PBE0@PBE run on AlBNP [P-6m2], +2% uniaxial strain along [11-20] finished: calculated bandgap = 1.00 eV
HSE06 run on HfZr2SiO8 [Amm2] finished: calculated bandgap = 5.13 eV
GW (G0W0@PBE) run on cubic Mg2Si finished: calculated bandgap = 0.62 eV; vs lab value: band gap 0.77 eV (antifluorite, 0 K, indirect)
HSE06 run on LaYO3 [P3m1] finished: calculated bandgap = 5.54 eV
r²SCAN run on delafossite AgTaN2 [R-3m], +1% biaxial strain in the (11-20) plane, other dimensions held finished: calculated bandgap = 1.13 eV
revTPSS run on B3SbP2 [Cc] finished: calculated bandgap = 0.80 eV
PBEsol0 run on AlInGa2O6 [R3], on the lattice of ScInGa2O6 finished: calculated bandgap = 4.36 eV
PBE run on NaFeAs [P4/nmm], +1.2% biaxial strain in the (001) plane finished: calculated bandgap = 0.00 eV
HSE06@PBE run on NaAsSSe [R3m] finished: calculated bandgap = 1.55 eV
HSE06 run on KInH2O2 [Pm] finished: calculated bandgap = 0.67 eV
PBE0@PBE run on Mg4PBr5 [P-62m], on the lattice of Mg4PCl5 finished: calculated bandgap = 4.28 eV
PBE+D3(BJ) run on AuCu3Sn4 [C2], -0.5% biaxial strain in the (001) plane finished: calculated bandgap = 0.00 eV
PBE run on SnSi2CGe2 [Imm2], -1.2% biaxial strain in the (001) plane finished: calculated bandgap = 0.00 eV
optB88-vdW run on Nb3W2Mo [P3m1], +1.6% uniaxial strain along [11-20] finished: calculated bandgap = 0.00 eV
HSE06@PBE run on ordered Mg0.5Zn0.5O [Pmc21], -0.8% uniaxial strain along [100] finished: calculated bandgap = 3.89 eV; vs lab value: Mg0.5Zn0.5O (alloy, P63mc): band gap 4.5 eV (film)
WC run on Ba2ZrSnO6 [P4/mmm] finished: calculated bandgap = 1.96 eV; vs lab value: BaZr0.5Sn0.5O3 (alloy, Pm-3m): band gap 4.2 eV (UV-vis diffuse reflectance at room temperature)
SCAN run on ScPb2SbO6 [P4/mmm] finished: calculated bandgap = 2.58 eV
GW (G0W0@PBE) run on zinc-blende Si0.5Ge0.5 [F-43m] finished: calculated bandgap = 1.03 eV; vs lab value: Si0.5Ge0.5 (alloy, amorphous): optical gap 1.45 eV (film, hydrogenated a-Si,Ge:H, about 50 at.% Ge, glow discharge, Tauc plot)
HSE06@PBE run on Cd3Zn3S5Se [P3m1] finished: calculated bandgap = 2.22 eV
RPBE run on gamma-brass (Cu5Zn8) finished: calculated bandgap = 0.00 eV; vs lab value: band gap 0 eV (metallic, no gap)
PBEsol run on Rb4Au7Sn2 [R-3m], -0.75% uniaxial strain along [0001] finished: calculated bandgap = 0.00 eV
vdW-DF-cx run on GeSi6C7 [R3m], at 6 GPa finished: calculated bandgap = 0.00 eV
r²SCAN run on RbLaAl2Ge2 [Pmm2] finished: calculated bandgap = 0.00 eV
PBE0@PBE run on HgSWO6 [P-421m] finished: calculated bandgap = 3.85 eV
PBEsol run on Pb3F5I [Cmc21] finished: calculated bandgap = 3.07 eV
GW (G0W0@PBE) run on GaP [P-6m2] finished: calculated bandgap = 1.36 eV; vs lab value: GaP (phase not stated): band gap 2.25 eV (298 K, from conductivity slope or optical absorption edge, not stated which)
PBEsol run on TaW2N3 [P-6m2], +2% biaxial strain in the (0001) plane, other dimensions held finished: calculated bandgap = 0.00 eV
GW (G0W0@PBE) run on Al2O3 [R3m], +1.6% uniaxial strain along [0001] finished: calculated bandgap = 6.31 eV; vs lab value: unstrained Al2O3 (phase not stated): band gap 8.7 eV
PBE run on LaCr2BO6 [R32], +1.5% shear strain between [1-100] and [0001] finished: calculated bandgap = 1.35 eV
HSE06 run on Y3Sc4GaN8 [Pmmm] finished: calculated bandgap = 1.14 eV
HSE06@PBE run on ordered Si0.25Ge0.75O2 [C2] finished: calculated bandgap = 5.50 eV
PBE+D3(BJ) run on ordered Ta0.5Nb0.5S2 [P-6m2] finished: calculated bandgap = 0.00 eV